First-principles data

According to r2SCAN+rVV10, AlB3N4 (Imm2) (remark: doubtful: it includes the strain energy of another functional's geometry) has an energy of formation of -0.97 eV/atom. In the lab, Mn3NSn (T1 tetragonal (c/a > 1)) at ambient pressure shows an ordered moment of 3.5 μB (for Mn, Mn(III) site, approximate, preliminary data, neutron diffraction). According to DFT (r2SCAN), rhombohedral Mn3NSn (R-3m) (under an applied pressure of 16 GPa) has a density of states within about 0.4 eV of the Fermi level of 0.408 states/eV per atom and a largest spin moment on one atom of 2.756 μB. At the DFT (r2SCAN) level, monoclinic HgP4 (P21/c) shows a bulk modulus of 44 GPa. At the rigid-ion Morse (force field) level, orthorhombic GeO4Ti (Cmmm) (with the lattice vectors of SnGeO4) shows a bulk modulus of 178 GPa. According to DFT (r2SCAN), monoclinic Mo2NiPt4Si5 (Pm) (uniaxial strain ε = -1% along [001]) has a density of states within about 0.4 eV of the Fermi level of 0.440 states/eV per atom, an energy relative to the unstrained cell of 0.914 meV/atom and a uniaxial stress, positive in tension of -1.967 GPa. At the revTPSS level, tetragonal HMo (P42/mmc) (with the lattice vectors of TiH) shows a computed band gap of 0.00 eV. As measured, GaTe0.5Se0.5 (alloy, monoclinic, C2/m) has a band gap of 1.8 eV (nanostructure, photoluminescence). At the GW (G0W0 from PBE) level, hexagonal Ga2SeTe (P63mc) (remark: doubtful: the step to a band edge, which was taken from another method's bands, may not hold here) shows a computed smallest direct gap of 0.874 eV. According to r2SCAN+D3(BJ), cubic Cd2O6SiTi (Fm-3m) has a volume of 10.1 Å³/atom. According to DFT (r2SCAN), cubic perovskite BRh3Sc has a computed band gap of 0.00 eV. According to DFT (r2SCAN), orthorhombic HfN2Ti (Pmmn) ((001) in-plane biaxial strain of -2%) has a density of states within about 0.2 eV of the Fermi level of 0.344 states/eV per atom, an energy relative to the unstrained cell of 15.76 meV/atom and a mean in-plane stress, positive in tension of -12.18 GPa. At the DFT (r2SCAN) level, monoclinic cuprous chromite (CuCrO2) (C2/m) (+2.4% [001] uniaxial strain, lateral dimensions fixed) (remark: doubtful: the k-points may have missed a band edge, or a crossing of bands) shows a hole mass (harmonic mean over directions) of 2.445 m_e. According to PBE+D3, CuPt-ordered AlInP2 has a hole mass (harmonic mean over directions) of 0.258 m_e. According to DFT (PBE), hexagonal Ge3Hf5 (P63/mcm) ((10-10) in-plane biaxial strain of -0.5%) has a density of states within about 0.4 eV of the Fermi level of 0.510 states/eV per atom, an energy relative to the unstrained cell of 0.866 meV/atom and a mean in-plane stress, positive in tension of -1.308 GPa. At the DFT (r2SCAN) level, trigonal CMo2NTi4 (P-3m1) shows an energy of formation of -0.69 eV/atom. According to DFT (LDA), hexagonal CdMgS2 (P-6m2) (remark: doubtful: it includes the strain energy of another functional's geometry) has an energy of formation of -0.76 eV/atom. According to DFT (LDA), trigonal C3Ge5 (P3m1) (under an applied pressure of 12 GPa) has a volume of 12.2 Å³/atom. At the DFT (PBE) level, a free-standing 2D crystal of CrPbTe3 shows a work function of 4.78 eV. At the DFT (r2SCAN) level, Zn4CrGaO7 (P63/mmc) shows a net moment of 0.23 μB/atom. Experimentally, unstrained Ca3NSb (Pm-3m) has a volume of 22.87 Å³/atom (diffraction). According to PET-OMat-S (machine-learned potential), cubic antiperovskite Ca3NSb (uniaxial strain ε = +1% along [110]) has a volume of 23.3 Å³/atom. According to PET-OMat-S (machine-learned potential), tetragonal CrO6W (P4/mmm) (remark: without LO-TO splitting) has a top optical phonon of 692 cm-1. At the PBEsol0 level, SnGeS2 (Pmn21) shows a computed smallest direct gap of 2.198 eV. According to DFT (LDA), tetragonal NbO6Sr2Ti (P4/mmm) (shear strain of +6.75% between the [110] and [001] directions) has a density of states within about 0.2 eV of the Fermi level of 0.182 states/eV per atom, an energy relative to the unstrained cell of 15.34 meV/atom and a shear stress of 6.053 GPa. According to DFT (PBEsol), orthorhombic HfO5W (Pmn21) (uniaxial strain ε = -1.5% along [100]) has a computed band gap of 0.89 eV. At the r2SCAN+D3(BJ) level, Ca2ScTaO6 (P4/mmm) (remark: doubtful) shows a mean electron mass of 0.45 m_e.